First-principles data

- RuWTaC in P-6m2, no. 187: DFT (PBEsol) theoretical band gap 0.00 eV
- ScInYN3 in P3m1: PET-OMAD-S (machine-learned potential) elastic constant C44 80.35 GPa, Poisson's ratio (Hill) 0.266, polycrystalline longitudinal elastic wave velocity vl 6.943 km s⁻¹, aggregate shear-wave velocity VS 3.921 km s⁻¹, Debye temperature ΘD from the average sound velocity 557.5 K
- cubic cesium cadmium chloride, at 1 GPa: MS2 theoretical band gap 2.30 eV; vs measured: CsCdCl3 (P63/mmc) at ambient pressure: optical gap = 4.75 eV (optical absorption)
- BAlP2 in P-4m2, no. 115: optB88-vdW (remark: doubtful) conduction-band effective mass 0.40 m_e
- ordered Ga0.5Al0.5P in P3m1, no. 156, +1% biaxial strain in the (0001) plane: rev-vdW-DF2 volume 20.9 Å3/atom
- rock-salt calcium sulfide in Fm-3m, no. 225, -0.75% biaxial strain in the (001) plane: GLLB-SC theoretical band gap 4.48 eV; vs measured: unstrained CaS (Fm-3m): band gap = 4.5 eV
- cubic sodium zinc fluoride: DFT (PBEsol) volume 12.7 Å3/atom; vs measured: NaZnF3 (Pnma): volume = 11.72 Å³/atom (293 K, diffraction)
- YNiBC in P4/nmm: DFT (PBE) volume 12.2 Å3/atom
- SnAgPdSb in P3m1, no. 156: PET-MAD-S 1.6 (machine-learned potential) volume 22.2 Å3/atom
- rock-salt strontium sulfide in Fm-3m, no. 225, +1.5% biaxial strain in the (111) plane: GW (G₀W₀@PBE) theoretical Eg (direct) 4.484 eV; vs measured: unstrained SrS (NaCl type, Fm-3m): smallest direct gap = 4.83 eV (single crystal, 2 K, direct gap at X point)
- GaAl2N3 in I4/mmm, -2.25% biaxial strain in the (100) plane, other dimensions held: r2SCAN meta-GGA conduction-band effective mass 0.51 m_e
- VTi2CN2 in I4mm, no. 107: r²SCAN+SOC (remark: doubtful: it includes the strain energy of another functional's geometry) heat of formation -1.42 eV/atom
- Ga3Ti in P4/mmm, no. 123, on the lattice of TiAl3: r2SCAN meta-GGA density of electronic states g(E) within roughly 0.2 eV on either side of the Fermi level 0.581 states/eV per atom, mean magnitude of the group velocity on the Fermi surface 5.026 10⁵ m/s, unscreened plasma energy averaged over polarisation directions 5.448 eV, ħω_p,ab 5.464 eV, Drude plasma frequency for light polarized along c 5.417 eV, orientationally averaged ρλ figure of merit 9.861 10⁻¹⁶ Ω m²
- ruthenium (Ru), at 3 GPa: PET-OMAD-S (machine-learned potential) (remark: without LO-TO splitting) ω_max(Γ) 261 cm⁻¹
- Ba4S3O in Pm-3m, no. 221: DFT (PBEsol) bulk modulus K 50 GPa
- MoRu in P-3m1, no. 164: DFT (PBEsol) heat of formation 0.12 eV/atom